First-principles data

With optB88-vdW, we obtain for chalcopyrite CdSnP2 (space group I-42d) a formation energy of -0.11 eV/atom. As measured, CdSnP2 (I-42d) has a formation enthalpy of -89.8 kJ/mol, or -0.233 eV/atom.
Calculations on KF (space group Fm-3m) with RPBE yield a static dielectric constant of 7.8. As measured, it has a static permittivity of 5.5 (table mostly at 300 K).
Calculations on pyrite FeS₂ (space group #205) with MS2 yield a magnetic moment of 0.00 μB/atom.
Calculations on the zirconium selenide ZrSe₃ (space group #11) with r2SCANh yield a static dielectric constant of 11.0.
With rVV10, we obtain for CrBr3 (space group R-3) a lattice constant a of 6.396 Å and a lattice constant c of 18.209 Å. In the lab, it shows a = 6.27, c = 18.269 Å (rhombohedral layered, 300 K, hexagonal setting, X-ray powder diffraction).
Calculations on tetragonal Zn₃P₂ with r2SCAN+rVV10 yield a volume of 18.1 Å³/atom. When it is measured, the volume is 18.59 Å³/atom (diffraction).
Calculations on full-Heusler GaTiCo₂ with r2SCAN+rVV10 yield a spin moment of Co of 1.15 μB.
Calculations on γ-CuI (space group #216) with RPBE (remark: of the electrons alone, at long wavelengths) yield a refractive index of 2.45 and a birefringence of 0.000. When it is measured, the refractive index is 2.346 (marshite, at 589 nm, natural crystal).
Calculations on YbNaP₂S₆ (space group #2) with PBE yield a spin moment of Yb of 0.53 μB.
With RPA, we obtain for B20 PtAl (space group P213) (on the r2SCAN structure) a formation energy of -1.09 eV/atom. In the lab, it shows a formation enthalpy of -47.95 kcal/mol, or -1.04 eV/atom (298 K).
Calculations on the lutetium silicide Lu₅Si₃ (space group #193) with PET-OMATPES (a learned potential that was trained on r2SCAN), at its own relaxed structure and not DFT's yield a volume of 22.3 Å³/atom. Experiment gives Lu5Si3 (P63/mcm) a volume of 22.35 Å³/atom (diffraction).
With r2SCAN+D3, we obtain for FeGa3 (space group P42/mnm) a longitudinal speed of sound of 5.61 km/s, a transverse speed of sound of 3.29 km/s and a Debye temperature of 435 K. Experiment gives it a Debye temperature of 382 K (single crystal, calorimetric, T^3 term of heat capacity below 3 K).
Calculations on orthorhombic Ba₂SiO₄ (space group #62) with r2SCAN0 yield a computed least direct gap of 7.55 eV.
With PBE0, we obtain for Ni3Sn4 (space group C2/m) a volume of 17.5 Å³/atom. When it is measured, the volume is 17.86 Å³/atom (diffraction).
Calculations on barite-type CrBaO₄ with vdW-DF-cx yield a bulk modulus of 54 GPa. When CrBaO4 (Pnma) is measured, the bulk modulus is 53 GPa (high-pressure X-ray diffraction in methanol-ethanol).
With vdW-DF2, we obtain for sphalerite (ZnS) a formation energy of -0.92 eV/atom. In the lab, ZnS (F-43m) shows a formation enthalpy of -49.2 kcal/mol (zinc blende, 298 K).
Calculations on the sodium indium oxide NaInO₂ (space group #166) (r2SCAN-optimized structure) with CAM-B3LYP yield a computed band gap of 6.58 eV. In the lab, it shows a band gap of 3.9 eV (rhombohedral delafossite, powder, diffuse reflectance spectroscopy).
Calculations on BaFe2Se3 (space group Pnma) with revPBE+D3 yield a spin moment of Fe of 2.79 μB. As measured, it has an ordered moment of 2.8 μB (orthorhombic Pnma, powder, for Fe, neutron scattering).
With SCAN, we obtain for karrooite (MgTi2O5) (space group Cmcm) a volume of 11.3 Å³/atom. In the lab, it shows a volume of 11.37 Å³/atom (diffraction).
With PBE, we obtain for SbSBr (space group #62) (remark: it relaxed far from the starting structure) a lattice constant a of 8.548 Å, a lattice constant b of 3.989 Å and a lattice constant c of 10.929 Å. Experiment gives SbSBr (Pnma) a = 8.2, b = 3.95, c = 9.7 Å (diffraction, on the paper's own axes).
With r2SCAN, we obtain for the thallium lead iodide TlPbI₃ (space group #63) a lattice constant a of 4.660 Å, a lattice constant b of 15.227 Å and a lattice constant c of 11.901 Å. In experiments on it, a = 4.625, b = 14.885, c = 11.857 Å (diffraction, on the paper's own axes).
Calculations on the calcium manganese oxide CaMn₂O₄ (space group #57) with LAK yield a spin moment of Mn of 3.27 μB. Measurements on it find an ordered moment of 3.6 μB (orthorhombic, for Mn, 4.2 K).
With r2SCAN, we obtain for the holmium manganese oxide HoMnO₃ (space group #185) an elastic constant C66 of 59.7 GPa.
Calculations on LiIn (space group Fd-3m) with SCAN yield a longitudinal speed of sound of 3.61 km/s, a transverse speed of sound of 2.09 km/s and a Debye temperature of 246 K.